formula & symmetry & case & method & remark & result & experiment \\
\hline
hexagonal AuAgSn2In2 & P-6m2 & - & SCAN & doubtful & D(E) averaged from about 0.2 eV below to about 0.2 eV above EF 0.355 states/eV per atom & - \\
tetragonal BaNi2GaSi & I4mm & - & DFT-PBE & - & D(E) averaged from about 0.2 eV below to about 0.2 eV above EF 0.501 states/eV per atom & - \\
tetragonal BiVO4 & P-4m2 & in the BiNbO4 lattice & LAK & - & D(E) averaged from about 0.2 eV below to about 0.2 eV above EF 0.275 states/eV per atom; maximum local spin moment 0.978 μ_B & - \\
trigonal CoCuSnBi & P3m1 & - & DFT-PBE & - & D(E) averaged from about 0.2 eV below to about 0.2 eV above EF 0.681 states/eV per atom; Fermi-surface average of vF 4.577 10⁵ m/s; Drude ħω_p (rms average over x, y and z) 4.623 eV; Drude plasma frequency for light polarized in the basal plane 5.156 eV; intraband plasma frequency ωp (E ∥ c) 3.307 eV; bulk resistivity × MFP, directional mean 11.54 10⁻¹⁶ Ω m² & - \\
Li2BC2 & I4/mmm & on the lattice of Sc2BC2 & DFT-PBE & - & D(E) averaged from about 0.2 eV below to about 0.2 eV above EF 0.511 states/eV per atom & - \\
Ni & - & +2.4% (111) biaxial strain & LAK & - & D(E) averaged from about 0.2 eV below to about 0.2 eV above EF 1.168 states/eV per atom; Fermi-surface average of vF 3.620 10⁵ m/s; spin polarisation in the vicinity of the Fermi level -77.55 %; maximum local spin moment 0.847 μ_B & unstrained Ni (fcc, Fm-3m): ordered moment 0.6 μB (for Ni, 0 K, neutron diffraction) \\
monoclinic MoSnTe4 & P2/m & - & DFT (LDA) & - & D(E) averaged from about 0.2 eV below to about 0.2 eV above EF 0.661 states/eV per atom & - \\
WC-type NbN & - & +2.25% biaxial strain in (0001), no Poisson relaxation & rev-vdW-DF2 & - & D(E) averaged from about 0.2 eV below to about 0.2 eV above EF 0.127 states/eV per atom; strain energy Es 25.40 meV atom⁻¹; mean biaxial stress (tension positive) 15.82 GPa & - \\
monoclinic Ta2PbS6 & C2/m & - & PBE+D3(BJ) & - & D(E) averaged from about 0.2 eV below to about 0.2 eV above EF 0.240 states/eV per atom & - \\
cubic BaPbO3 & Pm-3m & - & PW91 & doubtful & D(E) averaged from about 0.2 eV below to about 0.2 eV above EF 0.112 states/eV per atom & - \\
cubic NiCoAl & F-43m & -2.25% biaxial strain in (001), no Poisson relaxation & DFT-PBEsol & - & D(E) averaged from about 0.2 eV below to about 0.2 eV above EF 1.506 states/eV per atom; Fermi-surface average of vF 1.625 10⁵ m/s; spin polarisation in the vicinity of the Fermi level -65.23 %; maximum local spin moment 0.620 μ_B & - \\
hexagonal Pt3N & P6_322 & - & AM05 & - & D(E) averaged from about 0.2 eV below to about 0.2 eV above EF 0.414 states/eV per atom & - \\
monoclinic LiO8 & C2/m & - & r²SCAN+D3(BJ) & - & D(E) averaged from about 0.2 eV below to about 0.2 eV above EF 0.350 states/eV per atom & - \\
hexagonal Cu2In & P6_3/mmc & in the Au2In lattice & DFT-PBE & - & D(E) averaged from about 0.2 eV below to about 0.2 eV above EF 0.320 states/eV per atom & - \\
B2 CoAl & Pm-3m & +2% uniaxial strain along [111] & RPBE & - & D(E) averaged from about 0.2 eV below to about 0.2 eV above EF 0.475 states/eV per atom; Fermi-surface average of vF 2.901 10⁵ m/s; strain energy Es 4.523 meV atom⁻¹; stress along the uniaxial loading direction (positive for tension) 5.897 GPa & - \\
rhombohedral TiCo & R-3m & - & DFT-PBEsol & - & D(E) averaged from about 0.2 eV below to about 0.2 eV above EF 1.021 states/eV per atom; Fermi-surface average of vF 3.747 10⁵ m/s; ΔE (vs. P-6m2 phase) -52.63 meV atom⁻¹ & - \\
monoclinic BaBiO3 & C2/m & under +1.12% shear between [100] and [010] & PBE+D4 & - & D(E) averaged from about 0.2 eV below to about 0.2 eV above EF 0.044 states/eV per atom; strain energy Es 0.235 meV atom⁻¹; shear stress 0.362 GPa & - \\
monoclinic IrNi3Ge2Si2 & Pm & +4.5% (100) biaxial strain & DFT-PBE & - & D(E) averaged from about 0.2 eV below to about 0.2 eV above EF 0.384 states/eV per atom; strain energy Es 32.34 meV atom⁻¹; mean biaxial stress (tension positive) 7.684 GPa & - \\
Mn2AlB2 MAB phase & - & - & DFT-PBE & - & D(E) averaged from about 0.2 eV below to about 0.2 eV above EF 0.507 states/eV per atom; spin polarisation in the vicinity of the Fermi level 30.08 %; maximum local spin moment 0.410 μ_B & ordered moment 0.71 μB (for Mn, 1.6 K, neutron powder diffraction) \\
tetragonal SrPd2BiP & I4mm & - & MS2 & - & D(E) averaged from about 0.2 eV below to about 0.2 eV above EF 0.425 states/eV per atom & - \\
GeTaCSn & Pmm2 & - & DFT (LDA) & - & D(E) averaged from about 0.2 eV below to about 0.2 eV above EF 0.583 states/eV per atom & - \\
TbCuIn & P-62m & -2.25% biaxial strain in the (0001) plane & DFT-r2SCAN & - & D(E) averaged from about 0.2 eV below to about 0.2 eV above EF 0.590 states/eV per atom; spin polarisation in the vicinity of the Fermi level -19.89 %; maximum local spin moment 6.127 μ_B & - \\
L10-ordered FePd & - & under 10 GPa pressure & WC & - & D(E) averaged from about 0.2 eV below to about 0.2 eV above EF 0.585 states/eV per atom; Fermi-surface average of vF 4.996 10⁵ m/s; spin polarisation in the vicinity of the Fermi level -57.23 %; maximum local spin moment 2.905 μ_B & FePd (P4/mmm) at ambient pressure: ordered moment 3.01 μB (for Fe, extrapolated from room temperature to 0 K, by neutron diffraction) \\
tetragonal Ba2HfReO6 & P4/mmm & - & PW91 & - & D(E) averaged from about 0.2 eV below to about 0.2 eV above EF 0.263 states/eV per atom & - \\
orthorhombic FeCoPd & Imm2 & - & DFT-PBEsol & - & D(E) averaged from about 0.2 eV below to about 0.2 eV above EF 1.091 states/eV per atom; Fermi-surface average of vF 2.514 10⁵ m/s; spin polarisation in the vicinity of the Fermi level -74.25 %; maximum local spin moment 2.751 μ_B; Drude ħω_p (rms average over x, y and z) 5.728 eV; bulk resistivity × MFP, directional mean 8.006 10⁻¹⁶ Ω m² & - \\
cubic NbMn2Al & Fm-3m & - & DFT-PBEsol & - & D(E) averaged from about 0.2 eV below to about 0.2 eV above EF 0.763 states/eV per atom; Fermi-surface average of vF 2.341 10⁵ m/s; spin polarisation in the vicinity of the Fermi level -92.94 %; maximum local spin moment 1.141 μ_B & - \\
hexagonal Pd2RuNiGe2 & P-6m2 & - & DFT (LDA) & - & D(E) averaged from about 0.2 eV below to about 0.2 eV above EF 0.562 states/eV per atom & - \\
tetragonal Ba2BiNbO6 & P4/mmm & - & LAK & - & D(E) averaged from about 0.2 eV below to about 0.2 eV above EF 0.107 states/eV per atom & - \\
TaNb2WRu2 & P4mm & +1.5% biaxial strain in the (110) plane & DFT (LDA) & - & D(E) averaged from about 0.2 eV below to about 0.2 eV above EF 0.834 states/eV per atom; strain energy Es 7.624 meV atom⁻¹; mean biaxial stress (tension positive) 5.223 GPa & - \\
FeTi2S2Se2 & C2/m & - & DFT-PBE & - & D(E) averaged from about 0.2 eV below to about 0.2 eV above EF 0.642 states/eV per atom & - \\
hexagonal BaCoO3 & - & +2% biaxial strain in (0001), no Poisson relaxation & PBE+rVV10L & - & D(E) averaged from about 0.2 eV below to about 0.2 eV above EF 0.480 states/eV per atom; spin polarisation in the vicinity of the Fermi level -96.97 %; maximum local spin moment 0.778 μ_B & BaCoO3 (P63/mmc): ordered moment 0.53 μB (for Co, by neutron diffraction, on a powder) \\
MoN & P63/mmc & on the lattice of NbN & r²SCAN+SOC & - & D(E) averaged from about 0.2 eV below to about 0.2 eV above EF 0.922 states/eV per atom; Fermi-surface average of vF 3.247 10⁵ m/s & - \\